First-principles data

Compound, Symmetry, expt., Functional, Remark, Net magnetic moment [μB/atom]
Th3Si2, "P4/mbm, No. 127", -, B3LYP, -, 0.00
Zr2Co, "I4/mcm, No. 140", -, rVV10, -, 0.00
Co2VGa, Fm-3m, "net moment 0.5 μB/atom (at 2 K, by magnetometry, on a single crystal)", RPBE, -, 0.50
NaCl-type ytterbium phosphide, -, -, HSE06+D3, -, 0.50
YNi2B2C (yttrium nickel borocarbide), "I4/mmm, No. 139", -, vdW-DF3-opt2, -, 0.00
YFe3, "R-3m, No. 166", saturation moment per atom 1.31 μB, r2SCAN+rVV10, -, 1.61
A15 V3Sn, Pm-3n, -, vdW-DF-cx, -, 0.00
L12 Mn3Ir, "Pm-3m, No. 221", -, PBE, -, 0.37
CdI2-type titanium dichloride, -, -, revPBE+D3, in its own antiferromagnetic order, 0.00
cubic gadolinium oxide, -, -, r2SCAN+D4, -, 0.00
Pb4FeSb6S14, "P2_1/c, No. 14", -, rVV10, -, 0.00
iseite (Mn2Mo3O8), -, -, PBE0, -, 0.00
1T-titanium ditelluride, -, -, RPBE, it relaxed far from the starting structure, 0.00
C15 ZrZn2, -, saturation moment per atom 0.04 μB (magnetization measurement), LAK, -, 0.39
Sc5Sn3, "P6_3/mcm, No. 193", -, PBEsol, -, 0.00
haydeeite (Cu3Mg(OH)6Cl2), -, -, BLYP, in its own antiferromagnetic order, 0.00